Crystal  Symmetry  System  Theory  Volume [Å³ per atom]  measured
CeTeF  P4/nmm  -  SevenNet-l3i5 (machine-learned potential)  22.8  -
GeSi8C  R3m  -  GFN1-xTB (tight binding)  20.0  -
Mo2ReSnS8  Amm2  -  rVV10  19.9  -
Ca2MoO4  I4/mmm  -  DFT-r2SCAN  13.0  -
PtIn2GeO6  R3  +1.2% uniaxial strain along [0001]  r2SCAN+D3(BJ)  11.8  -
SbNS2Cl6  Immm  at 4 GPa  rev-vdW-DF2  21.7  SbNS2Cl6 (Immm) at ambient pressure: volume = 26.22 Å³/atom (diffraction)
CsSnI2Br  Pmmm  -  PBEsol+D3(BJ)  39.8  -
FeCo4Ni8  C2/m  -  DFT-r2SCAN  10.7  -
Ag3AsO4  P-43n  -1% biaxial strain in the (001) plane  DFT-PBEsol  14.1  unstrained Ag3AsO4 (P-43n): volume = 14.31 Å³/atom (diffraction)
Ni5CuAl4  P4/mmm  -  DFT-r2SCAN  11.6  -
Ir2NiCuAl6  Amm2  -  DFT-r2SCAN  13.5  -
Ag3PSe4  Pmn21  -  PET-OMat-S+D3(BJ) (machine-learned potential)  23.6  -
Ni5Co2Sn  I4/mmm  -  MACE-MPA-0 (machine-learned potential)  12.0  -
L10 VRh  -  +2% uniaxial strain along [100]  DFT-HSE06  13.3  unstrained VRh (P4/mmm): volume = 13.58 Å³/atom (diffraction)
BaTlO3  Pm-3m  -  DFT-r2SCAN  15.8  -
Sc2TiO  P63/mmc  +1% biaxial strain in the (0001) plane  DFT-r2SCAN  16.3  -
Mn2Fe4CoNi5  Pmm2  -  DFT-PBEsol  10.6  -
Mg7Sn  Fm-3m  -  SOGGA11  24.4  -
ordered Y3Sc0.5In0.5N4  P2/m  -1.5% biaxial strain in the (100) plane  DFT-PBEsol  13.4  -
C3H3N7O3  P-1  -  rVV10  10.7  volume = 10.86 Å³/atom (150 K, diffraction)
C2H4FNS  P-1  at 1 GPa  HSE06+D3  10.6  -
K2GeF6  P-3m1  -1.2% biaxial strain in the (0001) plane  DFT-PBEsol  13.9  unstrained K2GeF6 (P-3m1): volume = 14.13 Å³/atom (diffraction)
FeNi5  Cmmm  -  DFT-PBEsol  10.5  -
delta-VPO5  -  -1% uniaxial strain along [001]  DFT-r2SCAN  12.8  unstrained VPO5 (Pnma): volume = 11.87 Å³/atom (diffraction)